DFT results

HfWO5 [I4mm] by DFT (PBE) → calculated smallest direct gap 1.555 eV
C [Fd-3m], -1% biaxial strain in the (001) plane by r2SCAN meta-GGA → calculated smallest direct gap 5.826 eV [experimental value: unstrained C (diamond, Fd-3m): smallest direct gap 7.3 eV (Γ25'v to Γ15c)]
anatase titania [I4₁/amd, No. 141], +1% uniaxial strain along [110] by GFN1-xTB (tight binding) → calculated smallest direct gap 1.754 eV [experimental value: unstrained TiO2 (anatase, I41/amd): smallest direct gap 3.98 eV (experiment quoted from earlier work)]
Al₄SSe₂Te [P3m1, No. 156] by DFT-LDA → calculated smallest direct gap 1.170 eV
C₅Si₄Sn [R3m, No. 160], +4.5% biaxial strain in the (0001) plane, other dimensions held by DFT (PBE) → calculated smallest direct gap 2.332 eV
BiCl₆Li [R3̄, No. 148], +2% uniaxial strain along [0001], other dimensions held by RPBE → calculated smallest direct gap 0.769 eV
brucite-type CdH₂O₂, -2.4% biaxial strain in the (0001) plane, other dimensions held by GW (G0W0 from PBE) → calculated smallest direct gap 3.905 eV
PbNb2O6 [R3], +1.5% biaxial strain in the (0001) plane by PBE0@PBE → calculated smallest direct gap 5.198 eV
pyrochlore lanthanum dititanate, +0.5% uniaxial strain along [110] by HSE06 hybrid DFT → calculated smallest direct gap 4.299 eV [experimental value: unstrained La2Ti2O7 (monoclinic perovskite, P21): band gap 3.8 eV]
Pb2BiNbO6 [Pmm2] by HSE06@PBE → calculated smallest direct gap 2.550 eV
Cl₂KRb [P4/mmm, No. 123], +1.5% uniaxial strain along [100], other dimensions held by HSE06 hybrid DFT → calculated smallest direct gap 6.141 eV
AlGaN₂ [Cm, No. 8] by HSE03 → calculated smallest direct gap 4.043 eV